compound, space group, system, method, remark, result, expt.
InO₆V₃, R3, spin polarisation off, LDA+U, -, average volume per atom 19.2 Å³/atom, -
zinc-blende gallium nitride, F-43m, -, DFT (r2SCAN), -, formation energy from the elements -0.61 eV/atom, "GaN (P63mc): formation enthalpy -37.7 kcal/mol (standard heat of formation extracted from N2 equilibrium pressure curve, equilibrium N2 pressure)"
alpha-tin selenide, -, -, DFT (PBE), -, electron band mass 0.15 mₑ, -
cobalt, I4/mmm, -, AM05, -, D(E) averaged from about 0.2 eV below to about 0.2 eV above EF 1.347 states/eV per atom; average Fermi velocity 3.366 10⁵ m/s; spin polarisation of the electronic states near the Fermi level -78.83 %; largest on-site spin moment 1.795 Bohr magnetons, "Co (P63/mmc): ordered moment 1.72 μB (for Co, 0 K, neutron diffraction)"
Fe₂LiMn₃O₈, R3m, under 6 GPa pressure, DFT (PBE), -, net spin moment 0.86 μ_B/atom, -
Hf₂O₈SiTi, I-4m2, under uniaxial strain of +2.4% in the [110] direction, PET-OMat-S (machine-learned potential), -, average volume per atom 11.7 Å³/atom, -
Ge3Si3N8, Imm2, -, DFT (PBE), -, average volume per atom 9.3 Å³/atom, -
BiLa₄Sb₃, Pm-3m, "uniaxial [001] strain of -2.25%, laterally clamped", PBE+D3(BJ), -, calculated electronic band gap 0.00 eV, -
MgGe2SnO5, P3m1, -, optB88-vdW, -, D(E) averaged from about 0.2 eV below to about 0.2 eV above EF 0.089 states/eV per atom, -
BiLuO₆Ti₂, P4/mmm, -, DFT (LDA), -, formation energy from the elements -2.80 eV/atom, -
Ge₃O₈Si, P2, biaxially strained by -0.5% in the (001) plane, DFT (PBE), -, electron band mass 0.25 mₑ, -
α-NaOH, Cmcm, at 3 GPa, DFT (PBE), -, average volume per atom 10.1 Å³/atom, NaOH (P21/m) at ambient pressure: volume 10.98 Å³/atom (diffraction)
HfS₈Ti₂Zr, P3m1, "(0001) biaxial strain, ε∥ = +4.5%, ε⊥ = 0", PBE+D3(BJ), -, E_strained − E_unstrained 37.39 meV per atom; direction-averaged in-plane stress σip (positive for tension) 6.457 GPa, -
CoCu₂, Fm-3m, -, DFT (PBE), -, net spin moment 0.58 μ_B/atom, -
fluorite-type SiO2, Fm-3m, -, PBE+D3, doubtful: it includes the strain energy of another functional's geometry, E − E(P43212) 1052 meV per atom, -
HfO₆Si₂, C222, -, DFT (PBE), -, lattice constant a 5.239 Å; cell parameter along the b axis 9.943 Å; cell parameter along the c axis 6.047 Å; D_calc 3.486 g cm⁻³; average nearest-neighbor distance 1.673 Å; shortest bond length from Hf to its first coordination sphere 1.954 Å, -